Simulation summary

Sr3TiRu2O9 in Cmmm was studied in SevenNet-0 (machine-learned potential), where its K$_{0}$ equals 159 GPa.
Within DFT-PBEsol, RhCo11 in Pmm2 (at 5 GPa) is found to have a magnetic moment per atom of 1.48 Bohr magnetons per atom.
Within PET-OMat-S (machine-learned potential), intermetallic Mg$_{4}$CePtAg$_{2}$ in R-3m (uniaxial strain ε = -1.5% along [11-20]) is found to have an elastic strain energy of 0.775 meV/atom and a uniaxial stress (+ tensile, − compressive) of -0.720 GPa.
Al$_{3}$GaSb$_{2}$As$_{2}$ in Fmm2 was studied in DFT-PBEsol, where its theoretical minimum vertical band gap equals 0.467 eV.
HgZn$_{3}$Se$_{2}$Te$_{2}$ in P3m1 ((0001) plane strained biaxially by +3%) was studied in DFT-PBE, where its mean atomic volume equals 29.4 Å³/atom.
In3Al2P5 in Imm2 was studied in DFT-PBE, where its theoretical band gap equals 1.50 eV. In experiments on In3Al2P5 (alloy, P63mc), the band gap is 2.23 eV (nanostructure, 300 K, photoluminescence).
Cr$_{2}$AlB$_{2}$ MAB phase ((100) plane strained biaxially by -1%) was studied in DFT-PBEsol, where its mean atomic volume equals 9.1 Å³/atom.
CsCl-type FeCo was studied in DFT-PBEsol, where its electronic DOS in a window of about ±0.2 eV centered on the Fermi energy equals 0.728 states/eV per atom, its ⟨v$_{F}$⟩ equals 3.420 10⁵ m/s, its spin polarization around the Fermi energy equals -60.74 % and its maximum local spin moment equals 2.721 Bohr magnetons. When it is measured, the ordered moment is 2.9 μB (for Fe).
the vanadium cobalt nitride V$_{4}$Co$_{4}$N in Imm2 (ε = -3% along [010], all other strain components zero) was studied in DFT-PBEsol, where its magnetic moment per atom equals 0.11 Bohr magnetons per atom.
BiSbTe$_{3}$ in P2/m (uniaxial strain ε = +2% along [010]) was studied in PBE+D3 (remark: doubtful), where its elastic strain energy equals 2.185 meV/atom.
calcite LuBO3 in R-3c (+2% biaxial strain in the (0001) plane) was studied in HSE06@PBE, where its theoretical minimum vertical band gap equals 7.254 eV.
thortveitite-type In$_{2}$Si$_{2}$O$_{7}$ ((001)-plane biaxial strain: +2%, cell clamped out of plane) was studied in DFT-PBEsol, where its elastic strain energy equals 9.634 meV/atom and its average in-plane stress (σ$_{xx}$ + σ$_{yy}$)/2 (tensile > 0) equals 6.539 GPa.